Computed values

Compound	Space group	Case	Method	Remark	Calculated smallest direct gap [eV]	measured
PbTiO3	R3m	-1% uniaxial strain along [0001]	DFT (PBEsol)	-	2.157	-
In3Ga2P2As3	R3m	-	HSE06 hybrid DFT	-	0.664	-
CaMg$_{2}$Bi$_{2}$	#164	-	DFT (PBE)	-	0.566	-
ZrCoBi	#216	-1.5% uniaxial strain along [110]	GW (G0W0 from PBE)	-	1.876	-
Tl$_{3}$AsS$_{3}$	#160	at 0.5 GPa	DFT (PBEsol)	-	0.625	-
PbSe	#63	+2.4% uniaxial strain along [100]	GW (G0W0 from PBE)	-	1.163	unstrained PbSe (rocksalt, Fm-3m): smallest direct gap 0.29 eV (300 K)
K$_{2}$PdC$_{2}$	#164	-1.2% uniaxial strain along [0001]	rSCAN	-	1.506	unstrained K2PdC2 (P-3m1): smallest direct gap 2.55 eV (powder, diffuse reflectance)
BaCaZr$_{2}$O$_{6}$	#121	on the lattice of SrCaZr2O6	DFT (PBEsol)	-	3.810	-
Rb$_{2}$PbO$_{3}$	#63	-	HSE06@PBE	-	2.812	-
zinc-blende SiGe	-	-	GFN1-xTB (tight binding)	-	1.859	-
ZnSiN$_{2}$	#156	at 6 GPa	HSE06 hybrid DFT	-	2.025	-
LiCl	P63mc	-	GW (G0W0 from PBEsol)	-	8.619	LiCl (Fm-3m): band gap 9.5 eV (approximate, exciton absorption not clearly separated, optical absorption)
CuBiTeSe	Pmc21	+1% biaxial strain in the (100) plane	revPBE	doubtful: the gap is so narrow that the bands may be crossed or inverted	0.658	-
SnSi$_{2}$	#156	-	DFT-LDA	-	0.285	-
GeZrO$_{4}$	#65	-1% uniaxial strain along [010]	GW (G0W0 from LDA)	-	3.137	-
Na4MgTe2Cl2	I4/mmm	-	HSE06@PBE	-	2.111	-
SnSi2Ge3	Imm2	-	GW (G0W0 from PBEsol)	-	0.971	-
CdZnO2	R3m	-	r2SCAN meta-GGA	-	0.325	-
NaBaTiBiO6	F-43m	at 12 GPa	r2SCAN+D3(BJ)-ATM	-	1.897	-
CdZnSSe	#156	-	DFT (PBEsol)	-	1.071	Cd0.5Zn0.5S0.5Se0.5 (wurtzite, P63mc): band gap 2.45 eV (film, 300 K, optical transmission)
MgCd$_{3}$Te$_{4}$	#156	+1% uniaxial strain along [11-20]	LAK	-	1.572	-
ScInN$_{2}$	#156	-	DFT (PBEsol)	-	1.440	-
Zn$_{2}$SSe	#156	+1.2% biaxial strain in the (0001) plane	DFT-LDA	-	1.363	-
LiNbO2	P63/mmc	-3.6% uniaxial strain along [0001]	GW (G0W0 from PBEsol)	-	2.361	-